When Sc3In2N5 (space group I4/mmm, tetragonal) (+1% biaxial strain in the (001) plane) is calculated with MACE-MPA-0+D3(BJ) (machine-learned potential), the volume is 12.0 Å³/atom.
When Pb2BiTaS6 (space group C2/m) is calculated with SevenNet-l3i5 (machine-learned potential), the frequency of the lowest Γ-point optical mode (negative values denote imaginary frequencies) is -49.18 cm^-1.
When Ag3In3Bi2 (space group Pm, monoclinic) (at 3 GPa) is calculated with r²SCAN, the electronic density of states near the Fermi level (within about 0.2 eV) is 0.365 states/eV per atom.
When a 2D sheet of WNCl is calculated with GGA-PBE, the average nearest-neighbor distance ⟨dNN⟩ is 2.202 Å, the vertical distance between the top and bottom atoms is 2.720 Å, the lattice parameter a is 3.141 Å and the ⟨d⟩ from the Cl site to its 3 NNs is 2.629 Å.
When FeCo2Pd (space group C2/m, monoclinic) is calculated with WC, the electronic density of states near the Fermi level (within about 0.2 eV) is 1.042 states/eV per atom, the average Fermi velocity is 2.844 10⁵ m/s, the spin polarization near the Fermi level is -73.57 % and the largest on-site spin moment is 2.758 μ_B.
We ran MACE-MPA-0 (machine-learned potential) on W3MoO12 (space group Pmm2, orthorhombic) (-2.4% biaxial strain in the (001) plane) and found that its energy relative to the unstrained structure is 21.44 meV per atom and its mean in-plane stress (negative in compression) is -9.683 GPa.
When LiFe6Ge3Si (space group R3m, rhombohedral) (-3.6% uniaxial strain along [0001], other dimensions held) is calculated with GGA-PBEsol, the magnetic moment is 0.84 Bohr magnetons per atom.
We ran GGA-PBEsol on Hf3Al3C5 (space group P63/mmc, hexagonal) (-1% biaxial strain in the (0001) plane) and found that its electronic density of states near the Fermi level (within about 0.4 eV) is 0.081 states/eV per atom, its energy relative to the unstrained structure is 3.869 meV per atom and its mean in-plane stress (negative in compression) is -5.402 GPa.
Experiment gives unstrained FeB (Pnma) a band gap of 0 eV (a metal, no gap). We ran GGA-PBEsol on B27 FeB (-2.25% biaxial strain in the (001) plane, other dimensions held) and found that its computed band gap is 0.00 eV.
When ZrTiV2N4 (space group P2/m, monoclinic) (-1.2% biaxial strain in the (001) plane) is calculated with MACE-MPA-0 (machine-learned potential), the energy relative to the unstrained structure is 3.135 meV per atom and the mean in-plane stress (negative in compression) is -4.357 GPa.
Experimentally, CsAu (Pm-3m) at ambient pressure has an optical gap of 2.6 eV (optical absorption). We ran HSE06@PBE on CsCl-type CsAu (space group Pm-3m, cubic) (at 2 GPa) and found that its computed band gap is 0.96 eV.
When CaBe2As2 (space group P-3m1) (-1% uniaxial strain along [0001]) is calculated with GGA-PBEsol, the energy relative to the unstrained structure is 0.781 meV per atom and the uniaxial stress (+ tensile, − compressive) is -1.357 GPa.
When MoC (space group P63/mmc, hexagonal) (at 10 GPa) is calculated with PET-MAD-S 1.6 (machine-learned potential), the volume is 10.1 Å³/atom.
We ran GGA-PBE on SrPbP (space group P-6m2, hexagonal) (at 2 GPa) and found that its volume is 28.5 Å³/atom.
We ran SevenNet-0 (machine-learned potential) on In3ScN4 (space group P3m1) and found that its frequency of the lowest Γ-point optical mode (negative values denote imaginary frequencies) is 61.51 cm^-1.
We ran DFT-LDA on In7N2P3As2 (space group Cm, monoclinic) (remark: doubtful: it includes the strain energy of another functional's geometry) and found that its formation enthalpy is -0.11 eV per atom.